{"compound": "Ta4Te7S", "space_group": "Pm", "system": "+4.5% biaxial strain in the (001) plane, other dimensions held", "method": "r2SCAN+D3(BJ)", "mean nearest-neighbour distance [angstrom]": 2.733, "minimum first-shell coordination distance d_min of Ta [angstrom]": 2.465, "largest Ta–ligand distance in the first coordination shell [angstrom]": 2.870}
{"compound": "orthorhombic TaNiB", "space_group": "Cmcm, orthorhombic", "method": "r2SCAN+rVV10", "cell volume per atom [Å³ per atom]": 10.9}
{"compound": "monoclinic LiCrS₂", "space_group": "C2/m, monoclinic", "system": "under 3 GPa pressure", "experiment": "LiCrS2 (P-3m1) at ambient pressure: ordered moment = 2.26 μB (for Cr, by neutron scattering)", "method": "PBEsol+U", "largest on-site spin moment [μB]": 2.780}
{"compound": "tetragonal PbCd₄S₅", "space_group": "I4/mmm, tetragonal", "system": "keeping the PbCd₄Se₅ lattice", "method": "DFT-PBEsol", "density of electronic states g(E) within roughly 0.2 eV on either side of the Fermi level [states/eV per atom]": 0.081}
{"compound": "Ti3Al", "space_group": "Pm-3n", "experiment": "Ti3Al (P63/mmc): Debye temperature = 495 K (polycrystal, calorimetric, specific heat)", "method": "DFT-PBEsol", "polycrystalline P-wave velocity [km s⁻¹]": 6.652, "transverse wave speed cT in a polycrystalline solid [km s⁻¹]": 3.570, "ΘD (elastic) [K]": 469.0}
{"compound": "tetragonal BaAu₂Al₂", "space_group": "P4/nmm, tetragonal", "system": "under 0.5 GPa pressure", "method": "rMS-RPBEl", "density of electronic states g(E) within roughly 0.2 eV on either side of the Fermi level [states/eV per atom]": 0.592}
{"compound": "hexagonal V₆CuTeSe", "space_group": "P-6, hexagonal", "method": "hybrid DFT (HSE06)", "formation energy [eV/atom]": -0.04}
{"compound": "orthorhombic HfS₂", "space_group": "Pnma, orthorhombic", "experiment": "HfS2 (1T octahedral layered, P-3m1): band gap = 1.96 eV", "method": "B3LYP", "calculated band gap [eV]": 1.78}
{"compound": "Ti3Mo", "space_group": "Cmcm", "method": "DFT (r2SCAN)", "calculated band gap [eV]": 0.00}
{"compound": "montroydite (HgO)", "experiment": "band gap = 1.9 eV (powder)", "method": "r2SCAN+D3(BJ)", "calculated band gap [eV]": 1.43}
{"compound": "rhombohedral Hf₂Al₂NbN₅", "space_group": "R-3m, rhombohedral", "method": "hybrid DFT (HSE06)", "formation energy [eV/atom]": -1.34}
{"compound": "Ag4Y3SbO4S4", "space_group": "I4mm", "system": "on the lattice of Ag4Bi3SbO4S4", "method": "hybrid DFT (HSE06)", "calculated direct gap Eg,dir [eV]": 2.498}
{"compound": "orthorhombic Fr₉Bi₂Sb", "space_group": "Immm, orthorhombic", "method": "DFT (r2SCAN)", "formation energy [eV/atom]": -0.43}
{"compound": "tetragonal Ba₂PtF₆", "space_group": "I4/mmm, tetragonal", "method": "DFT (LDA)", "remark": "doubtful: a missing or small moment may come from starting with too little spin, or none", "density of electronic states g(E) within roughly 0.2 eV on either side of the Fermi level [states/eV per atom]": 0.121}
{"compound": "triclinic C₁₁H₁₇NS₃", "space_group": "P1, triclinic", "method": "HSE06+D3", "calculated direct gap Eg,dir [eV]": 4.314}
{"compound": "RbGeCl3", "space_group": "R-3", "method": "DFT-PBEsol", "effective mass of electrons [m0]": 1.09}
{"compound": "orthorhombic Cu₂HgSnSSe₃", "space_group": "Amm2, orthorhombic", "method": "DFT (r2SCAN)", "mass per unit volume [g/cm^3]": 6.187, "mean nearest-neighbour distance [angstrom]": 2.396, "lattice parameter along the a axis [angstrom]": 8.323, "unit-cell parameter b [angstrom]": 8.127, "c-axis lattice parameter [angstrom]": 11.35}
{"compound": "hexagonal Pd₅Mg", "space_group": "P-62m, hexagonal", "method": "HSEsol", "density of electronic states g(E) within roughly 0.2 eV on either side of the Fermi level [states/eV per atom]": 0.754}
{"compound": "tetragonal V₅MoFe₄", "space_group": "P4/mmm, tetragonal", "method": "DFT-PBEsol", "Young's modulus (Voigt–Reuss–Hill average) [GPa]": 210.0, "elastic constant C11 [GPa]": 348.2, "elastic constant C12 [GPa]": 193.7, "elastic constant C13 [GPa]": 163.1, "elastic constant C33 [GPa]": 369.4, "elastic constant C44 [GPa]": 69.93}
{"compound": "trigonal AuAgF₆", "space_group": "P312, trigonal", "method": "hybrid DFT (HSE06)", "calculated direct gap Eg,dir [eV]": 1.331}
{"compound": "Sr2Mo2CP2", "space_group": "C2/m", "system": "+2% biaxial strain in the (100) plane, other dimensions held", "method": "DFT (r2SCAN)", "calculated band gap [eV]": 0.00}
{"compound": "monoclinic Lu₆O₃N₂", "space_group": "C2/m, monoclinic", "method": "hybrid DFT (HSE06)", "cell volume per atom [Å³ per atom]": 14.4}
{"compound": "orthorhombic Mg₂La₃YO₈", "space_group": "Amm2, orthorhombic", "method": "DFT (r2SCAN)", "effective mass of electrons [m0]": 0.55}
{"compound": "InGaCdO4", "space_group": "R3m", "method": "rVV10", "calculated band gap [eV]": 0.70}